Computed values

formula; symmetry; expt.; method; remark; result
K3SbS3 (potassium thioantimonite); R3c, rhombohedral; -; HSE; -; calculated Eg^dir 3.52 eV
BiN (bismuth nitride); P4/nmm, tetragonal; -; HSE; -; calculated Eg^dir 0.42 eV
Cs2 F6 Li1 Lu1; Fm-3m, cubic; -; HSE; -; calculated Eg^dir 9.41 eV
Be1 Ca2 La2 N4; I4/mmm, tetragonal; -; HSE; -; calculated Eg^dir 1.34 eV
Hg2GeO4; Fddd; -; HSE; -; calculated Eg^dir 2.46 eV
Cl6 Li1 Mn1 W1; R3, rhombohedral; -; r²SCAN+U; -; calculated Eg^dir 4.30 eV
Cr2 Mo1 Si6; C222, orthorhombic; -; r²SCAN; -; calculated Eg^dir 0.67 eV
cubic Rb2AgSbCl6; -; -; HSE; -; calculated Eg^dir 3.25 eV
Cs2 Mg1 Sn1; Cmcm, orthorhombic; -; HSE; -; "calculated Eg^dir 0.68 eV; crystallographic density Dx 3.50 g/cm^3"
Na2ScInBr6; P-3; -; HSE; -; calculated Eg^dir 3.55 eV
K1 La1 O4 Ti1; P4/nmm, tetragonal; band gap = 4.09 eV (powder); r²SCAN; -; calculated Eg^dir 3.01 eV
tetragonal silver indium selenide; -; band gap = 1.2 eV; HSE; -; calculated Eg^dir 0.93 eV
La6 Sb4 Te7; Pmm2, orthorhombic; -; HSE; -; calculated Eg^dir 0.59 eV
Ag1 Ba1 O1 S1; C2/m, monoclinic; -; HSE; -; "calculated Eg^dir 2.65 eV; crystallographic density Dx 5.71 g/cm^3"
LiOH (lithium hydroxide); P1, triclinic; -; HSE; -; calculated Eg^dir 6.53 eV
KCaSb; P4/nmm; -; GGA-PBE; -; calculated Eg^dir 1.70 eV
Mn3O2(PO4)2; P-1; -; r²SCAN+U; -; calculated Eg^dir 0.91 eV
Rb2PoI6; I4/m; -; HSE; -; calculated Eg^dir 2.62 eV
Ba3Er4O9; R32; -; r²SCAN; 4f levels left out; calculated Eg^dir 3.87 eV
Ac1 P1 S4 Th2; Pna2_1, orthorhombic; -; HSE; -; "calculated Eg^dir 1.31 eV; calculated energy gap including spin-orbit interaction 1.26 eV"
Mo1 O4 P1; Cmcm, orthorhombic; -; HSE; -; "calculated Eg^dir 3.50 eV; crystallographic density Dx 4.52 g/cm^3"
Au1 K1 Te2; C2/m, monoclinic; -; HSEsol; -; "calculated Eg^dir 1.13 eV; crystallographic density Dx 5.76 g/cm^3; formation energy with respect to competing phases 92 meV per atom"
cubic zirconia; Fm-3m, cubic; ZrO2 (monoclinic, P21/c): smallest direct gap = 5.3 eV (electron energy loss spectroscopy); HSE; -; calculated Eg^dir 5.38 eV
F1 La1 O2 Sr1; P3m1, trigonal; -; HSE; -; "calculated Eg^dir 5.61 eV; crystallographic density Dx 5.43 g/cm^3; formation energy with respect to competing phases 76 meV per atom"